Computed values

Crystal; Space group; System; Functional; Remark; Result; measured
NaH3Co2Mo2O10; C2/m; Ga substituting for Co, 1 in 4; optPBE-vdW; doubtful: the moment doesn't fit the electron count, so bands are partly filled on this k-mesh; "net μ_spin per cell 2.763 μ_B; maximum atom-resolved spin moment 2.399 μ_B"; -
VSe2H; R3m; 2D sheet, 5 ML; DFT (r2SCAN); doubtful; EA 4.5 eV; -
MgGa2SnN4; I-42m; Ge substitutional on Sn (Ge_Sn), 1/4 substitution; PET-OMat-S (machine-learned potential); -; substitution energy E_sub -0.9 eV; -
Ni2In3Au5Ag2; Imm2; -; DFT (r2SCAN); doubtful: the cell and its end members may not have kept one structure; mixing energy relative to NiAu4Ag and NiIn4Ag in the P4/mmm structure -95.46 meV/atom; -
Ta3MnRu2; -; (110)-oriented slab, approximately 9 Å thick, with Fe on the outermost Mn sites; hybrid DFT (HSE06); -; workfunction 4.7 eV; -
Ti3PdPt2In3; P-6; -; AM05; -; net magnetization 0.1 μ_B/atom; -
MgCdSSe; Pmn21; (100) surface, 10.4 Å film; sX-LDA; -; EA 4.0 eV; -
GdPdSb; -; (10-10)-oriented slab, approximately 8 Å thick, with Ni on the outermost Pd sites; hybrid DFT (HSE06); doubtful; calculated band-gap energy 0.4 eV; -
Pt12AgZn3; P4/mmm; -; DFT (PBEsol); -; density of electronic states g(E) within roughly 0.4 eV on either side of the Fermi level 0.772 states/eV per atom; -
V3CrAl2C2(11-20) slab; P3m1; 4.3 Å thick film; DFT (PBEsol); -; workfunction 4.2 eV; -
Sc2Ni6Si(110) slab; C2/m; 8.6 Å thick film; hybrid DFT (HSE06); doubtful: it includes the strain energy of another functional's geometry; surface energy σ 2.1 J/m²; -
Rb3O4F; I4/mmm; (100) surface, 10.1 Å film; hybrid DFT (HSE06); -; density of electronic states g(E) within roughly 0.2 eV on either side of the Fermi level 0.468 states/eV per atom; -
In3Ga3S2Te4; Cm; 2D sheet, layer number N = 1; MS-PBEl; -; valence band maximum below the vacuum level 5.3 eV; -
CoPd; P-6m2; -; DFT (PBEsol); -; "density of electronic states g(E) within roughly 0.4 eV on either side of the Fermi level 1.112 states/eV per atom; degree of spin polarisation around E_F -72.69 %; maximum atom-resolved spin moment 1.895 μ_B; magnetocrystalline anisotropy energy (MAE, easy axis positive) 0.158 meV/atom; volumetric magnetocrystalline anisotropy K_mc (positive for easy axis, negative for easy plane) 1.982 MJ/m³; element-resolved orbital moment for the most magnetic element 0.091 μ_B"; Co0.5Pd0.5 (alloy, Fm-3m): ordered moment 1.97 μB (for Co, magnetic diffuse neutron scattering)
IrPt2S6; C2/m; -; r2SCAN+D3(BJ)-ATM; -; density of electronic states g(E) within roughly 0.4 eV on either side of the Fermi level 0.431 states/eV per atom; -
BaPdS2(110) slab; Cmcm; 5.7 Å thick film; DFT (r2SCAN); -; calculated minimum direct band gap 0.937 eV; -